SCAN run on triclinic Hf7SiO16 (No. 1) finished: volume per atom = 11 Å³ per atom
r2SCAN+rVV10 run on CrVO4-type indium(III) phosphate finished: volume per atom = 12 Å³ per atom [measured: volume 11.75 Å³/atom (diffraction)]